* SbGaSe2Te [R3m], sheet, 1 layer: DFT-LDA (remark: doubtful: the gap is so narrow that the bands may be crossed or inverted) calculated direct gap E_g,dir 0.954 eV
* Sc5YN6(100) surface [C2/m], slab thickness = 9.7 Å: GGA-PBE calculated direct gap E_g,dir 0.701 eV
* bismuth selenide chloride(010) surface [Pnma], slab thickness = 4.2 Å: HSE06@PBE calculated direct gap E_g,dir 3.201 eV
* PbO [Pmn21], sheet, 1 layer: HSE06@PBE calculated direct gap E_g,dir 3.290 eV [lab value: bulk PbO (P4/nmm): smallest direct gap = 2.84 eV (300 K, optical absorption)]
* molybdenum sulfoselenide [Pm], ultrathin sheet, 2 ML: HSE06@PBE calculated direct gap E_g,dir 1.949 eV
* ordered Mg0.75Zn0.25O(110) surface [P4/mmm], slab thickness = 10.6 Å: HSEsol calculated direct gap E_g,dir 4.521 eV
* M-YTaO4 [C2/c], (010) surface, 11.1 Å film: GGA-PBE calculated direct gap E_g,dir 3.720 eV [lab value: bulk YTaO4 (C2/c): band gap = 5.0 eV (transmittance)]
* InAlPAs [R3m], (11-20) surface, 6.2 Å film: HSE calculated direct gap E_g,dir 1.123 eV